First-principles data

According to DFT-PBEsol, the (11-20) surface of TiTaC (space group P3m1) (7.6 Å film) has a surface energy σ of 3.26 J m-2.

At the rVV10 level, a two-dimensional (2D) nanosheet of Pt2SnS6 (space group No. 162) (N = 2 layers) shows an ionization potential of 6.33 eV.

At the AM05 level, a neutral Se vacancy (site 3 of 3) in a sheet of Ga6TeSe5 (36-atom cell, from the pure elements) (remark: doubtful: it includes the strain energy of another functional's geometry) shows a formation energy E_f of 2.92 eV.

At the PBE+D3(BJ) level, a two-dimensional (2D) nanosheet of TiHfN2Cl2 (space group No. 11) (N = 2 layers) shows an ionization potential of 6.33 eV.

At the PBE+D3(BJ) level, the CuPt-ordered AlGaAs2(11-20) surface (d_slab = 14.0 Å) (remark: doubtful: it includes the strain energy of another functional's geometry) shows a surface energy σ of 0.91 J m-2.

At the DFT-PBEsol level, Sn2CdMgO6 (space group No. 146) shows a one-third of the trace of the high-frequency dielectric tensor of 4.372.

Experiment gives GeS (Pnma) a volume of 20.54 Å³/atom (diffraction). According to DFT (LDA), α-germanium monosulfide has an average volume per atom of 19.0 Å³ per atom.

At the DFT-PBEsol level, a neutral Ga vacancy in GaAl5N6 (space group P3m1) (48-atom cell) (remark: doubtful: the moment doesn't fit the electron count, so bands are partly filled on this k-mesh) shows a total magnetic moment per cell of 1.43 Bohr magnetons and a largest local magnetic moment (spin contribution) of 0.301 Bohr magnetons.

At the DFT-PBEsol level, an iron substitutional on ruthenium (Fe_Ru) in marcasite-type ruthenium diantimonide (substitution level 1/8) shows an energy of substitution of 0.58 eV.

At the DFT-r2SCAN level, Sn2ZnPt (space group No. 164) shows a D(E) averaged from about 0.2 eV below to about 0.2 eV above E_F of 0.388 states/eV per atom and a mean magnitude of the group velocity on the Fermi surface of 9.363 10⁵ m/s.

According to DFT-PBEsol, the Ti2CN(11-20) surface (space group No. 166) (d_slab = 9.0 Å) has a D(E) averaged from about 0.2 eV below to about 0.2 eV above E_F of 0.434 states/eV per atom.

According to DFT-PBEsol, Cd2Mg7ZnTe10 (space group Pm) has a density of 4.369 g/cm^3, an average nearest-neighbor distance of 2.758 Å, a lattice parameter a of 7.862 Å, a b-axis lattice constant of 4.537 Å, a unit cell dimension c of 18.69 Å and a cell angle beta (conventional cell) of 98.08 °.

According to DFT (LDA), the cubic lithium sulfide(111) surface (d_slab = 16.4 Å) (remark: doubtful: it includes the strain energy of another functional's geometry) has a surface energy σ of 0.45 J m-2.

According to WC, dhcp silver has a D(E) averaged from about 0.2 eV below to about 0.2 eV above E_F of 0.274 states/eV per atom and a mean magnitude of the group velocity on the Fermi surface of 13.50 10⁵ m/s.

At the PET-OMAD-S+D3(BJ) (machine-learned potential) level, HgCd5S3Te3 (space group No. 6) shows a bulk elastic modulus of 53 GPa.

According to DFT-PBE, Pt2Ni3PdFeMn (space group No. 38) has a density of 12.30 g/cm^3, an average nearest-neighbor distance of 2.590 Å, a lattice parameter a of 3.671 Å, a b-axis lattice constant of 7.601 Å, a unit cell dimension c of 7.583 Å and a mean separation ⟨d⟩ between nickel and its 12 closest neighbors of 2.643 Å.